Simulation summary

Formula & Space group & System & experiment & Functional & Remark & Result \\
\hline
MgIn3 & I4/mmm & zinc replacing indium (site 1 of 2), 1 in 27 & - & DFT-PBE & - & unit-cell edge length a 4.579 Å; unit cell dimension c 9.580 Å; ⟨dNN⟩ (dopant site, 12-fold coordination) 3.210 Å; per-atom volume change ΔV/V0 -1.203 % \\
MgGeN2 & P3m1 & aluminum replacing germanium, 1 in 9 & - & DFT-PBE & - & unit-cell edge length a 3.231 Å; unit cell dimension c 5.429 Å; mean dopant–nearest-neighbour distance 1.818 Å; per-atom volume change ΔV/V0 -0.605 % \\
Ga3PAsSb & P3m1 & - & - & DFT-PBEsol & - & unit-cell edge length a 4.057 Å; unit cell dimension c 9.965 Å; density 5.105 g/cm^3; average nearest-neighbor distance 2.434 Å; min. internuclear distance 2.363 Å \\
Ge7Si5 & P1 & antimony replacing germanium (next to 3 Ge and 1 Si), 1 in 21 & - & DFT-r2SCAN & - & unit-cell edge length a 5.591 Å; length of lattice vector b 6.843 Å; unit cell dimension c 7.906 Å; ⟨dNN⟩ (dopant site, 4-fold coordination) 2.620 Å; per-atom volume change ΔV/V0 1.173 % \\
As4Se5S & - & 2D form & - & DFT-PBE & doubtful & unit-cell edge length a 4.567 Å \\
Pb5Zr3Ti2O15 & Cm & aluminum replacing lead (site 3 of 5), 1 in 5 & - & DFT-PBEsol & - & unit-cell edge length a 17.22 Å; length of lattice vector b 5.711 Å; unit cell dimension c 7.152 Å; ⟨dNN⟩ (dopant site, 3-fold coordination) 1.851 Å; per-atom volume change ΔV/V0 -0.635 % \\
Cu3PTe4 & I-42m & zinc replacing copper (site 1 of 2), 1 in 12 & - & DFT-r2SCAN & - & unit-cell edge length a 5.961 Å; unit cell dimension c 11.69 Å; ⟨dNN⟩ (dopant site, 4-fold coordination) 2.664 Å; per-atom volume change ΔV/V0 1.429 % \\
YLuF6 & P2/m & hafnium replacing yttrium, 1 in 4 & - & DFT-PBEsol & doubtful & unit-cell edge length a 4.243 Å; length of lattice vector b 3.844 Å; ⟨dNN⟩ (dopant site, 8-fold coordination) 2.188 Å \\
Ga4SeS3 & P3m1 & under -2.4% of biaxial strain in the (0001) plane & - & PBE+D3(BJ) & - & unit-cell edge length a 3.546 Å; unit cell dimension c 15.81 Å \\
CsO3Cl & P2_1/m & - & - & DFT-r2SCAN & - & unit-cell edge length a 5.193 Å; length of lattice vector b 6.016 Å; unit cell dimension c 7.326 Å; angle β between the conventional lattice vectors a and c 107.0 deg \\
fluorite-type AuIn2 & - & silver replacing gold, 25% Ag & - & DFT-PBEsol & - & unit-cell edge length a 6.536 Å; ⟨dNN⟩ (dopant site, 8-fold coordination) 2.829 Å; per-atom volume change ΔV/V0 0.561 % \\
Hf3ZrO8 & P-4m2 & tantalum replacing hafnium (site 2 of 2), 1 in 12 & - & DFT-PBEsol & - & unit-cell edge length a 3.572 Å; unit cell dimension c 10.31 Å; ⟨dNN⟩ (dopant site, 4-fold coordination) 1.995 Å; per-atom volume change ΔV/V0 -0.261 % \\
CaPd2Ge2 & I4/mmm & bismuth replacing germanium, under -1.5% of biaxial strain in the (001) plane (on the ordered crystal's own axes), 1 in 10 & - & DFT-PBE & - & unit-cell edge length a 4.289 Å; unit cell dimension c 10.60 Å; ⟨dNN⟩ (dopant site, 5-fold coordination) 2.771 Å; per-atom volume change ΔV/V0 2.360 % \\
alpha-Hg3S2Cl2 & - & selenium replacing chlorine, 12.5% Se & - & DFT-r2SCAN & - & unit-cell edge length a 9.073 Å; ⟨dNN⟩ (dopant site, 3-fold coordination) 2.800 Å; per-atom volume change ΔV/V0 0.693 % \\
GeSi4 & R-3m & arsenic replacing silicon (site 1 of 4), 12.5% As & - & DFT-PBE & - & unit-cell edge length a 3.917 Å; unit cell dimension c 48.59 Å; ⟨dNN⟩ (dopant site, 4-fold coordination) 2.485 Å; per-atom volume change ΔV/V0 2.285 % \\
SnGe2Se2Te & P3m1 & phosphorus replacing selenium (6-fold site), 25% P & - & DFT-PBE & - & unit-cell edge length a 4.062 Å; unit cell dimension c 10.62 Å; ⟨dNN⟩ (dopant site, 6-fold coordination) 2.780 Å; per-atom volume change ΔV/V0 -4.831 % \\
Al2B2N2AsP & P-6m2 & tellurium replacing phosphorus, 1 in 4 & - & PBE+D3(BJ) & - & unit-cell edge length a 3.238 Å; unit cell dimension c 12.82 Å; ⟨dNN⟩ (dopant site, 3-fold coordination) 2.037 Å; per-atom volume change ΔV/V0 0.587 % \\
CuAl2-type Zr2Rh & - & gold replacing rhodium, 1 in 8 & - & DFT-r2SCAN & - & unit-cell edge length a 6.542 Å; unit cell dimension c 5.596 Å; ⟨dNN⟩ (dopant site, 10-fold coordination) 2.858 Å; per-atom volume change ΔV/V0 0.408 % \\
HfZr2Ti2N5 & R3m & sulfur replacing nitrogen (next to 3 Hf and 3 Ti), 20% S & - & DFT-PBEsol & - & unit-cell edge length a 3.181 Å; unit cell dimension c 40.46 Å; ⟨dNN⟩ (dopant site, 6-fold coordination) 2.582 Å; per-atom volume change ΔV/V0 10.08 % \\
osbornite (TiN) & - & - & a = 4.238 Å (rocksalt), density = 5.43 g/cm³ (face-centred cubic) & DFT-PBEsol & - & unit-cell edge length a 4.206 Å; density 5.522 g/cm^3; average nearest-neighbor distance 2.103 Å; min. internuclear distance 2.103 Å \\
MgHg2ZnS4 & P3m1 & - & - & DFT-PBEsol & - & unit-cell edge length a 4.020 Å; unit cell dimension c 13.21 Å; density 5.560 g/cm^3; average nearest-neighbor distance 2.429 Å; Hg–neighbour distance averaged over the 4 closest atoms 2.525 Å \\
ScTaMo4 & F-43m & lead replacing tantalum, 1 in 4 & - & DFT-PBE & - & unit-cell edge length a 7.529 Å; ⟨dNN⟩ (dopant site, 16-fold coordination) 3.187 Å; per-atom volume change ΔV/V0 1.131 % \\
Sb4SeTe5 & C2/m & - & - & DFT-PBE & - & unit-cell edge length a 21.15 Å; length of lattice vector b 4.284 Å; unit cell dimension c 7.418 Å; density 5.991 g/cm^3; average nearest-neighbor distance 3.030 Å; angle β between the conventional lattice vectors a and c 96.72 deg \\
RuAl2 & I4/mmm & - & RuAl2 (Fddd): density = 6.206 g/cm³ (X-ray) & DFT-PBEsol & - & unit-cell edge length a 3.122 Å; unit cell dimension c 8.422 Å; density 6.274 g/cm^3; average nearest-neighbor distance 2.582 Å; min. internuclear distance 2.582 Å \\
In5GaAs3Sb3 & Pm & - & - & DFT-PBEsol & - & unit-cell edge length a 7.656 Å; length of lattice vector b 4.404 Å; unit cell dimension c 10.82 Å; density 5.617 g/cm^3; average nearest-neighbor distance 2.648 Å; angle β between the conventional lattice vectors a and c 90.01 deg \\
YNi2B2C & I4/mmm & manganese replacing nickel, 10% Mn & - & DFT-PBE & - & unit-cell edge length a 3.535 Å; unit cell dimension c 10.48 Å; ⟨dNN⟩ (dopant site, 4-fold coordination) 2.038 Å; per-atom volume change ΔV/V0 0.187 % \\
Ag & Fm-3m & - & a = 4.07 Å & DFT-PBE & - & unit-cell edge length a 4.147 Å \\
AgBiAsCl & R3m & - & - & PBE+D3(BJ) & - & unit-cell edge length a 4.004 Å; unit cell dimension c 21.06 Å; density 7.277 g/cm^3; average nearest-neighbor distance 2.757 Å; average layer-to-layer distance 7.021 Å \\
MnFe & Pm-3m & Zn substituting for Mn, 6.25% Zn & - & DFT (LDA) & - & unit-cell edge length a 2.743 Å; ⟨dNN⟩ (dopant site, 8-fold coordination) 2.423 Å; per-atom volume change ΔV/V0 0.166 % \\
hexagonal close-packed Ir & - & - & - & DFT-PBE & - & unit-cell edge length a 2.750 Å; unit cell dimension c 4.453 Å \\
TiAu & - & (110) surface slab, about 7 Å thick & - & DFT-PBEsol & - & unit-cell edge length a 4.924 Å; length of lattice vector b 5.421 Å; average nearest-neighbor distance 2.680 Å; thickness d from the bottommost to the topmost atom 5.867 Å \\
GaB5P3As3 & P3m1 & - & - & DFT-r2SCAN & - & unit-cell edge length a 3.362 Å; unit cell dimension c 17.03 Å \\